Computed values

Q: What does Boltzmann equation in r²SCAN+rVV10 give for WSi4As2P4 [P-6m2, #187]?
A: The relative coherence contribution to the lattice thermal conductivity at room temperature (BTE, r2SCAN) is 0.14 %, the r2SCAN+rVV10 anisotropy ratio (max/min) of the lattice thermal conductivity at room temperature is 45.0, the lowest directional κL at room temperature (r2SCAN, phonon BTE) is 2.02 W/mK, the average frequency-normalised phonon broadening at room temperature from r2SCAN including dispersion interactions is 0.3 % and the orientation-averaged phonon thermal conductivity at room temperature from r²SCAN Boltzmann transport calculations is 61.21 W/mK.

Task: estimate the Boltzmann equation in r²SCAN result for LaBiO4 [C2/c, #15].
Answer: relative coherence contribution to the lattice thermal conductivity at room temperature (BTE, r2SCAN) 7.00 %, ratio of the largest to the smallest principal lattice thermal conductivity at room temperature calculated with r2SCAN 1.5, r2SCAN phonon thermal conductivity κph in the direction of poorest heat conduction at room temperature 3.71 W/mK, r2SCAN average phonon linewidth-to-frequency ratio at room temperature 2.4 % and orientation-averaged phonon thermal conductivity at room temperature from r²SCAN Boltzmann transport calculations 4.36 W/mK

Q: What does Boltzmann equation in r²SCAN give for BaGa12O19 [P63mc, #186]?
A: The relative coherence contribution to the lattice thermal conductivity at room temperature (BTE, r2SCAN) is 18.82 % and the mean relative phonon linewidth at room temperature (BTE, r2SCAN) is 2.31 %.

Task: estimate the Boltzmann equation in r²SCAN result for Be2GeSiN4 [Pmc21, #26].
Answer: relative coherence contribution to the lattice thermal conductivity at room temperature (BTE, r2SCAN) 0.00 %, anisotropy factor κ_lat(max)/κ_lat(min) at room temperature from the BTE with the r2SCAN meta-GGA 3.46, lowest directional κL at room temperature (r2SCAN, phonon BTE) 43.29 W/mK, mean relative phonon linewidth at room temperature (BTE, r2SCAN) 0.20 % and directionally averaged lattice contribution to the thermal conductivity at room temperature (DFT, r2SCAN) 91.5 W/mK

Q: What does Boltzmann equation in r²SCAN give for BaZn2O3 [Immm, #71]?
A: The relative coherence contribution to the lattice thermal conductivity at room temperature (BTE, r2SCAN) is 9.89 %, the anisotropy factor κ_lat(max)/κ_lat(min) at room temperature from the BTE with the r2SCAN meta-GGA is 1.10, the lowest directional κL at room temperature (r2SCAN, phonon BTE) is 3.93 W/mK, the mean relative phonon linewidth at room temperature (BTE, r2SCAN) is 4.79 %, the orientation-averaged phonon thermal conductivity at room temperature from r²SCAN Boltzmann transport calculations is 4.08 W/mK and the average lattice thermal conductivity at room temperature for a grain size of 20 nm (r2SCAN) is 2.3 W/mK.

Q: What does Boltzmann equation in r²SCAN give for SnWO4 [Pnna, #52]?
A: The relative coherence contribution to the lattice thermal conductivity at room temperature (BTE, r2SCAN) is 33.33 %, the anisotropy factor κ_lat(max)/κ_lat(min) at room temperature from the BTE with the r2SCAN meta-GGA is 1.17, the lowest directional κL at room temperature (r2SCAN, phonon BTE) is 1.62 W/mK, the mean relative phonon linewidth at room temperature (BTE, r2SCAN) is 6.81 % and the orientation-averaged phonon thermal conductivity at room temperature from r²SCAN Boltzmann transport calculations is 1.72 W/mK.

Q: What does Boltzmann equation in r²SCAN+rVV10 give for ScGeSbTe4 [P21/m, #11]?
A: The relative coherence contribution to the lattice thermal conductivity at room temperature (BTE, r2SCAN) is 5.00 %, the anisotropy factor κ_lat(max)/κ_lat(min) at room temperature from the BTE with the r2SCAN meta-GGA is 5.14, the lowest directional κL at room temperature (r2SCAN, phonon BTE) is 0.66 W/mK, the mean relative phonon linewidth at room temperature (BTE, r2SCAN) is 1.40 % and the orientation-averaged phonon thermal conductivity at room temperature from r²SCAN Boltzmann transport calculations is 2.37 W/mK.

Q: What does Boltzmann equation in r²SCAN give for minium (Pb3O4)?
A: The relative coherence contribution to the lattice thermal conductivity at room temperature (BTE, r2SCAN) is 15.00 %, the anisotropy factor κ_lat(max)/κ_lat(min) at room temperature from the BTE with the r2SCAN meta-GGA is 1.57, the lowest directional κL at room temperature (r2SCAN, phonon BTE) is 1.39 W/mK, the mean relative phonon linewidth at room temperature (BTE, r2SCAN) is 4.30 % and the orientation-averaged phonon thermal conductivity at room temperature from r²SCAN Boltzmann transport calculations is 1.65 W/mK.

Task: estimate the Boltzmann equation in r²SCAN result for CsTlBa2V2O8 [P21, #4].
Answer: relative coherence contribution to the lattice thermal conductivity at room temperature (BTE, r2SCAN) 49.28 %, anisotropy factor κ_lat(max)/κ_lat(min) at room temperature from the BTE with the r2SCAN meta-GGA 1.25, lowest directional κL at room temperature (r2SCAN, phonon BTE) 0.47 W/mK, mean relative phonon linewidth at room temperature (BTE, r2SCAN) 6.22 % and directionally averaged lattice contribution to the thermal conductivity at room temperature (DFT, r2SCAN) 0.54 W/mK

Task: estimate the Boltzmann equation in r²SCAN result for YGe2Si6O [R-3m, #166].
Answer: relative coherence contribution to the lattice thermal conductivity at room temperature (BTE, r2SCAN) 2.88 %, r2SCAN average phonon linewidth-to-frequency ratio at room temperature 0.6 % and orientation-averaged phonon thermal conductivity at room temperature from r²SCAN Boltzmann transport calculations 22.96 W/mK

Q: What does Boltzmann equation in r²SCAN+rVV10 give for (Se4S2)(Se6)2 [P-1, #2] (remark: relaxed again to a c axis 7% shorter than its try's)?
A: The relative coherence contribution to the lattice thermal conductivity at room temperature (BTE, r2SCAN) is 15.20 %, the anisotropy factor κ_lat(max)/κ_lat(min) at room temperature from the BTE with the r2SCAN meta-GGA is 2.55, the lowest directional κL at room temperature (r2SCAN, phonon BTE) is 0.41 W/mK, the mean relative phonon linewidth at room temperature (BTE, r2SCAN) is 2.51 % and the orientation-averaged phonon thermal conductivity at room temperature from r²SCAN Boltzmann transport calculations is 0.82 W/mK.

Q: What does Boltzmann equation in r²SCAN give for Lu4Zr3O12 [P-1]?
A: The relative coherence contribution to the lattice thermal conductivity at room temperature (BTE, r2SCAN) is 9.94 %, the anisotropy factor κ_lat(max)/κ_lat(min) at room temperature from the BTE with the r2SCAN meta-GGA is 1.37, the r2SCAN phonon thermal conductivity κph in the direction of poorest heat conduction at room temperature is 4.10 W/mK, the mean relative phonon linewidth at room temperature (BTE, r2SCAN) is 2.43 % and the orientation-averaged phonon thermal conductivity at room temperature from r²SCAN Boltzmann transport calculations is 4.91 W/mK.

Task: estimate the Boltzmann equation in r²SCAN result for wurtzite AlN.
Answer: relative coherence contribution to the lattice thermal conductivity at room temperature (BTE, r2SCAN) 0.03 %, anisotropy factor κ_lat(max)/κ_lat(min) at room temperature from the BTE with the r2SCAN meta-GGA 1.12, lowest directional κL at room temperature (r2SCAN, phonon BTE) 311.56 W/mK, mean relative phonon linewidth at room temperature (BTE, r2SCAN) 0.19 %, orientation-averaged phonon thermal conductivity at room temperature from r²SCAN Boltzmann transport calculations 336.82 W/mK and average lattice thermal conductivity at room temperature for a grain size of 20 nm (r2SCAN) 36.5 W/mK
As measured, it has a thermal conductivity of 170 W/(m K) (packaging material).

Q: What does Boltzmann equation in r²SCAN+rVV10 give for Sn4O7 [P21/c, #14]?
A: The relative coherence contribution to the lattice thermal conductivity at room temperature (BTE, r2SCAN) is 5.00 % and the r2SCAN average phonon linewidth-to-frequency ratio at room temperature is 0.8 %.

Task: estimate the Boltzmann equation in r²SCAN result for RaSiO3 [C2/c, #15].
Answer: relative coherence contribution to the lattice thermal conductivity at room temperature (BTE, r2SCAN) 7.38 %, anisotropy factor κ_lat(max)/κ_lat(min) at room temperature from the BTE with the r2SCAN meta-GGA 1.36, lowest directional κL at room temperature (r2SCAN, phonon BTE) 2.11 W/mK, mean relative phonon linewidth at room temperature (BTE, r2SCAN) 2.15 % and directionally averaged lattice contribution to the thermal conductivity at room temperature (DFT, r2SCAN) 2.39 W/mK

Q: What does Boltzmann equation in r²SCAN+rVV10 give for MgCd3Se4 [P-43m]?
A: The relative coherence contribution to the lattice thermal conductivity at room temperature (BTE, r2SCAN) is 3.39 %, the anisotropy factor κ_lat(max)/κ_lat(min) at room temperature from the BTE with the r2SCAN meta-GGA is 1.00, the lowest directional κL at room temperature (r2SCAN, phonon BTE) is 4.73 W/mK, the mean relative phonon linewidth at room temperature (BTE, r2SCAN) is 1.88 % and the orientation-averaged phonon thermal conductivity at room temperature from r²SCAN Boltzmann transport calculations is 4.73 W/mK.

Task: estimate the Boltzmann equation in r²SCAN result for half-Heusler TiCoSb.
Answer: relative coherence contribution to the lattice thermal conductivity at room temperature (BTE, r2SCAN) 0.00 %, anisotropy factor κ_lat(max)/κ_lat(min) at room temperature from the BTE with the r2SCAN meta-GGA 1.00, lowest directional κL at room temperature (r2SCAN, phonon BTE) 24.97 W/mK, mean relative phonon linewidth at room temperature (BTE, r2SCAN) 0.40 % and directionally averaged lattice contribution to the thermal conductivity at room temperature (DFT, r2SCAN) 24.97 W/mK
In the lab, it shows a thermal conductivity of 24 W/(m K) (polycrystal, 300 K, measured total).

Task: estimate the Boltzmann equation in r²SCAN result for K5Na2LiSi8 [Pbca].
Answer: relative coherence contribution to the lattice thermal conductivity at room temperature (BTE, r2SCAN) 66.00 %, anisotropy factor κ_lat(max)/κ_lat(min) at room temperature from the BTE with the r2SCAN meta-GGA 1.26, lowest directional κL at room temperature (r2SCAN, phonon BTE) 0.39 W/mK, mean relative phonon linewidth at room temperature (BTE, r2SCAN) 6.40 % and directionally averaged lattice contribution to the thermal conductivity at room temperature (DFT, r2SCAN) 0.44 W/mK

Q: What does Boltzmann equation in r²SCAN give for CsRbAl6Ge2Sb4 [Pmn21, #31]?
A: The relative coherence contribution to the lattice thermal conductivity at room temperature (BTE, r2SCAN) is 2.51 %, the anisotropy factor κ_lat(max)/κ_lat(min) at room temperature from the BTE with the r2SCAN meta-GGA is 2.38, the lowest directional κL at room temperature (r2SCAN, phonon BTE) is 3.08 W/mK, the mean relative phonon linewidth at room temperature (BTE, r2SCAN) is 0.72 % and the directionally averaged lattice contribution to the thermal conductivity at room temperature (DFT, r2SCAN) is 4.84 W/mK.

Task: estimate the Boltzmann equation in r²SCAN result for Be2GeO4 [P21/c, #14].
Answer: relative coherence contribution to the lattice thermal conductivity at room temperature (BTE, r2SCAN) 0.99 %, anisotropy factor κ_lat(max)/κ_lat(min) at room temperature from the BTE with the r2SCAN meta-GGA 1.90, lowest directional κL at room temperature (r2SCAN, phonon BTE) 19.39 W/mK, mean relative phonon linewidth at room temperature (BTE, r2SCAN) 0.53 % and orientation-averaged phonon thermal conductivity at room temperature from r²SCAN Boltzmann transport calculations 28.16 W/mK

Q: What does Boltzmann equation in r²SCAN give for body-centered orthorhombic BeH2?
A: The relative coherence contribution to the lattice thermal conductivity at room temperature (BTE, r2SCAN) is 3.90 %, the anisotropy factor κ_lat(max)/κ_lat(min) at room temperature from the BTE with the r2SCAN meta-GGA is 1.52, the lowest directional κL at room temperature (r2SCAN, phonon BTE) is 11.18 W/mK, the mean relative phonon linewidth at room temperature (BTE, r2SCAN) is 2.87 % and the directionally averaged lattice contribution to the thermal conductivity at room temperature (DFT, r2SCAN) is 14.5 W/mK.

Task: estimate the Boltzmann equation in r²SCAN result for Mg3Bi2 [P42/nmc, #137].
Answer: relative coherence contribution to the lattice thermal conductivity at room temperature (BTE, r2SCAN) 10.21 %, anisotropy factor κ_lat(max)/κ_lat(min) at room temperature from the BTE with the r2SCAN meta-GGA 1.48, lowest directional κL at room temperature (r2SCAN, phonon BTE) 1.15 W/mK, mean relative phonon linewidth at room temperature (BTE, r2SCAN) 2.16 % and orientation-averaged phonon thermal conductivity at room temperature from r²SCAN Boltzmann transport calculations 1.52 W/mK
In the lab, Mg3Bi2 (P-3m1) shows a thermal conductivity of 1.59 W/(m K) (in the basal plane, 295 K, less the electrons' part, PPMS thermal transport).

Task: estimate the Boltzmann equation in r²SCAN+rVV10 result for PdBr2 [P21/c, #14].
Answer: relative coherence contribution to the lattice thermal conductivity at room temperature (BTE, r2SCAN) 4.56 %, anisotropy factor κ_lat(max)/κ_lat(min) at room temperature from the BTE with the r2SCAN meta-GGA 2.12, lowest directional κL at room temperature (r2SCAN, phonon BTE) 0.93 W/mK, mean relative phonon linewidth at room temperature (BTE, r2SCAN) 1.47 % and orientation-averaged phonon thermal conductivity at room temperature from r²SCAN Boltzmann transport calculations 1.42 W/mK

Q: What does Boltzmann equation in r²SCAN give for AgGa2Si2As5 [Cc, #9]?
A: The relative coherence contribution to the lattice thermal conductivity at room temperature (BTE, r2SCAN) is 1.91 %, the anisotropy factor κ_lat(max)/κ_lat(min) at room temperature from the BTE with the r2SCAN meta-GGA is 1.28, the lowest directional κL at room temperature (r2SCAN, phonon BTE) is 7.29 W/mK, the mean relative phonon linewidth at room temperature (BTE, r2SCAN) is 0.70 %, the orientation-averaged phonon thermal conductivity at room temperature from r²SCAN Boltzmann transport calculations is 8.07 W/mK and the average lattice thermal conductivity at room temperature for a grain size of 50 nm (r2SCAN) is 2.5 W/mK.